First-principles data

Measurements on unstrained Ga2S3 (monoclinic, Cc) find a band gap of 3.05 eV (single crystal, 300 K, thermoreflectance). DFT-HSE06 predicts that alpha′-Ga2S3 in Cc (+1.2% biaxial strain parallel to (001)) has a theoretical band gap of 2.9 eV.
DFT-HSE06 gives BaHfLa2O6 in R3 (constrained to the SrLa2HfO6 lattice) a theoretical band gap of 5.5 eV.
DFT-r2SCAN predicts that Al2BiSb in I-42d has a theoretical band gap of 1.0 eV.
HSEsol predicts that Si2Ta3Ti in Fmm2 has a theoretical band gap of 0.0 eV.
DFT-HSE06 predicts that CsNaTe in P-6m2 has a theoretical band gap of 2.4 eV.
mBEEF gives Hf2InN in P63/mmc a theoretical band gap of 0.0 eV.
rev-vdW-DF2 predicts that C2Ti3V in P6_3/mmc has a theoretical band gap of 0.0 eV.
AM05 gives Cr3TiW2 in Amm2 a theoretical band gap of 0.0 eV.
DFT-HSE06 predicts that AuF6Sc in R-3 has a theoretical band gap of 0.0 eV.
DFT-HSE06 predicts that C6MoSi4Ti in Pmm2 has a theoretical band gap of 0.0 eV.
As measured, Ar (Fm-3m) at ambient pressure has a band gap of 14.16 eV (limit of the j=3/2 exciton series). RS-DDH predicts that Ar in Pm-3n (at 3 GPa) has a theoretical band gap of 13.4 eV.
optB88-vdW gives NiO2Zn in Pmmm a theoretical band gap of 0.8 eV.